* CdMg4S2Se3 in R3m, no. 160: DFT (LDA) calculated lowest direct band-gap energy E_dir 2.010 eV
* TiSn3SSe7 in P3m1, no. 156: vdW-DF2 heat of formation -0.46 eV atom⁻¹
* Pb2Sn2Se2STe in Pmmm: optB86b-vdW volume per atom 28.7 Å^3/atom
* BiAlPAs in P-4m2, no. 115: DFT (LDA) (remark: without LO-TO splitting) highest phonon wavenumber at q = 0 (without LO–TO splitting) 387 cm⁻¹
* Cd5Hg2S6Se in Imm2, no. 44, -2% uniaxial strain along [100]: DFT (r2SCAN) softest optical mode frequency at q = 0 (negative if unstable) 15.01 cm⁻¹
* ordered Sn0.25Ge1.75C in P3m1, no. 156, -0.5% uniaxial strain along [11-20]: DFT (PBEsol) softest optical mode frequency at q = 0 (negative if unstable) 40.23 cm⁻¹
* ordered GaTe0.5Se0.5 in R3m, no. 160, +1.5% biaxial strain in the (0001) plane: optB88-vdW volume per atom 29.2 Å^3/atom
* La2O2Te in P-3m1, no. 164: DFT (r2SCAN) heat of formation -3.19 eV atom⁻¹
* TaZn2Si in P4/mmm, no. 123: hybrid DFT (HSE06) softest optical mode frequency at q = 0 (negative if unstable) 112.2 cm⁻¹
* TaMo5 in P2/m, -1% uniaxial strain along [100]: DFT (r2SCAN) DOS within ~0.2 eV of E_F 0.472 states/eV per atom, energy relative to the unstrained structure 1.384 meV atom⁻¹, uniaxial stress (tension positive) -2.883 GPa
* CuPtF6 in R-3, no. 148, +2% uniaxial strain along [0001], other dimensions held: DFT (r2SCAN) softest optical mode frequency at q = 0 (negative if unstable) -1100 cm⁻¹
* CdHg2Zn2Te5 in Imm2, no. 44: PET-OMAD-S (machine-learned potential) softest optical mode frequency at q = 0 (negative if unstable) 16.44 cm⁻¹, mean κ_lat (T = 300 K) 1.042 W/m·K, direction-averaged lattice contribution to the thermal conductivity at 300 K with every element isotopically pure 1.054 W/m·K
* In2Ga2S5Se in C2, no. 5: DFT (PBEsol) (remark: without LO-TO splitting) highest phonon wavenumber at q = 0 (without LO–TO splitting) 342 cm⁻¹
* Ga3PAs2 in P3m1, no. 156, +0.5% uniaxial strain along [0001]: DFT (PBEsol) volume per atom 21.9 Å^3/atom
* WRh in Pmma, no. 51, +2.4% biaxial strain in the (010) plane: PET-OMat-S (machine-learned potential) volume per atom 15.4 Å^3/atom
* NaLi3Be2Te4 in Cm: hybrid DFT (HSE06) ω_max(Γ) of the simulation cell 456.3 cm⁻¹
* ordered Ba2Zn0.5Cd0.5 in Cmmm, no. 65, -3% biaxial strain in the (001) plane: hybrid DFT (HSE06) DOS within ~0.2 eV of E_F 0.858 states/eV per atom, energy relative to the unstrained structure 8.639 meV atom⁻¹, ⟨σ_∥⟩ (tension positive) -1.039 GPa
* merenskyite (PdTe2): DFT (PBEsol) volume per atom 23.9 Å^3/atom [expt.: volume 23.90 Å³/atom (113 K, diffraction)]
* LaZn in Pm-3m, no. 221: rev-vdW-DF2 elastic stiffness constant C44 33.30 GPa, isotropic Poisson ratio (VRH) 0.276, speed of sound (longitudinal, polycrystalline) 3.619 km s⁻¹, polycrystalline shear wave velocity 2.013 km s⁻¹, Debye temperature Θ_D from the average sound velocity 223.6 K
* cotunnite-type CaH2: PBEsol+D3 volume per atom 11.1 Å^3/atom [expt.: volume 12.25 Å³/atom (150 K, diffraction)]
* BaSr2Ca2O5 in C2/m: DFT (PBEsol) calculated lowest direct band-gap energy E_dir 2.942 eV
* ordered Zr0.5Ti0.5B2 in Immm, no. 71: MS-B86bl DOS within ~0.2 eV of E_F 0.115 states/eV per atom
* monoclinic GaTe in C2/m, +4.5% uniaxial strain along [010]: r²SCAN+D3(BJ) lattice parameter along the a axis 17.13 Å, unit-cell edge length b 4.269 Å, unit cell dimension c 10.54 Å, crystal density 5.290 g/cc, mean distance to the closest neighbouring atom 2.540 Å, shortest Te–neighbor distance in the first coordination shell 2.638 Å [expt.: GaTe (C2/m): a = 17.404, b = 4.077, c = 10.456 Å (on the paper's own axes); unstrained GaTe (monoclinic, C2/m): density 5.44 g/cm³]
* Sr2CaAl in P4mm, no. 99: DFT (PBEsol) electron-phonon resistivity at 300 K 46.8 uOhm cm
* Mg3HfTi2Zr3Pd3 in Cmm2, no. 35: DFT (PBEsol) (remark: doubtful: it relaxed to a cell whose proportions differ from the given one's by over 8%) volume per atom 18.6 Å^3/atom
* InAl4SbAs4 in Imm2: DFT (r2SCAN) (remark: without LO-TO splitting) highest phonon wavenumber at q = 0 (without LO–TO splitting) 373 cm⁻¹
* Al2NP in Pmc21, no. 26: DFT (r2SCAN) volume per atom 14.7 Å^3/atom
* Sc2Au3In2 in R-3m, no. 166, on the lattice of Sc2Rh3In2: HSE12s calculated band gap 0.00 eV
* WInO4 in Cmmm, no. 65, +3% biaxial strain in the (001) plane, other dimensions held: DFT (r2SCAN) calculated band gap 0.00 eV
* YScIn2N4 in P2/m, no. 10, +2.4% biaxial strain in the (001) plane, other dimensions held: PET-OMat-S+D3(BJ) (machine-learned potential) energy relative to the unstrained structure 18.16 meV atom⁻¹, ⟨σ_∥⟩ (tension positive) 9.074 GPa
* NbS2F2 in P-1, no. 2, at 1 GPa: r²SCAN+D3(BJ) longest Nb–X distance (X = first-shell neighbor) 2.140 Å, volume change -2.909 %
* CsKP2O4 in C2: DFT (LDA) calculated band gap 2.78 eV